alpha-Ti3Au: calculated and measured properties

Volume: calculated: BLYP 17.52 Å³/atom; HISS 16.58 Å³/atom; revPBE 17.24 Å³/atom; DFT (r2SCAN) 16.65 Å³/atom; DFT (PBE) 16.9 Å³/atom; PW91 16.9 Å³/atom; PET-OMAD-S (machine-learned potential) 16.2 Å³/atom; MACE-MPA-0 (machine-learned potential) 16.82 Å³/atom; r²SCAN+rVV10 16.53 Å³/atom; DFT (PBEsol) 16.23 Å³/atom; WC 16.28 Å³/atom; SCAN 16.43 Å³/atom; hybrid DFT (HSE06) 16.65 Å³/atom; MS-B86bl 16.73 Å³/atom | expt.: 17.83 Å³/atom (diffraction)
Lattice constant a: calculated: DFT (PBEsol) 4.017 Å; DFT (r2SCAN) 4.054 Å | expt.: 4.147 Å (diffraction); 4.096 Å (L1_2)